When alpha-CF4 (C2/c) (at 2 GPa) is calculated with MN12-SX, the calculated bandgap energy is 12.35 eV.

When LaAlWO₆ (P312) is calculated with GAM, the cell volume per atom is 13.1 Å³/atom.

We ran MACE-MPA-0 (machine-learned potential) on TiAgCoCu (Pmmm) (remark: doubtful: it relaxed to a cell whose proportions differ from the given one's by over 8%) and found that its ΔHf is 0.05 eV atom⁻¹.

We ran HSE06 on MgMnIn₄Se₈ (R3m) (remark: not the ground state) and found that its maximum local spin moment is 4.523 Bohr magnetons.

When TaRu (P4/mmm) (+0.75% uniaxial strain along [001]) is calculated with HSE06, the DOS within ~0.2 eV of EF is 0.648 states/eV per atom and the avg. Fermi velocity vF is 7.550 10⁵ m/s.

We ran LDA (VWN) on KHgBr₃ (Pm-3m) and found that its DOS within ~0.2 eV of EF is 0.185 states/eV per atom.

When C₁₈H₁₀Cl₂O₂S₂ (P-1) (1 GPa) is calculated with GW (G0W0@HSE06), the calculated minimum direct band gap is 3.170 eV. In the lab, C18H10Cl2O2S2 (P-1) at ambient pressure shows an optical gap of 2.08 eV (295 K, optical spectroscopy).

When Rb₂GeSb₂ (Ibam) is calculated with SevenNet-0+D3(BJ) (machine-learned potential), the lowest zone-center optical phonon frequency (negative if imaginary) is 37.87 1/cm.

We ran HSE06+D3 on C₁₁H₁₃ClN₂O (P-1) ([100] axis strained uniaxially by +1.5%) (remark: doubtful) and found that its conduction-band effective mass is 4.83 m₀.

When ZrAu₃ (Pmmn) is calculated with EAM (force field) (remark: doubtful: it relaxed to a cell whose proportions differ from the given one's by over 8%), the cell volume per atom is 19.2 Å³/atom.

We ran PET-OMat-S (machine-learned potential) on NiAg₆ (R-3m) and found that its ΔHf is 0.12 eV atom⁻¹.

When YAl₃O₆ (R-3) is calculated with MACE-MPA-0 (machine-learned potential), the ΔHf is -3.14 eV atom⁻¹.

When SbAl₂NAs₂ (Imm2) (lattice fixed to that of SbGa₂NAs₂) is calculated with HSE06, the DOS within ~0.2 eV of EF is 0.236 states/eV per atom.

When B2 LuZn (Pm-3m) (-2.4% biaxial strain in the (001) plane) is calculated with PBEsol+D3(BJ), the cell volume per atom is 18.9 Å³/atom. Experimentally, unstrained LuZn (Pm-3m) has a volume of 21.27 Å³/atom (diffraction).

When IrCo₂Ni₂ (P4/n) is calculated with MACE-MPA-0 (machine-learned potential), the ΔHf is 0.01 eV atom⁻¹.

When Nb₂Co₃Zn₂ (R-3m) (without spin polarization) is calculated with r2SCAN, the DOS within ~0.4 eV of EF is 0.589 states/eV per atom and the ΔE vs. the FM-initialized calculation is 91.76 meV per Co atom.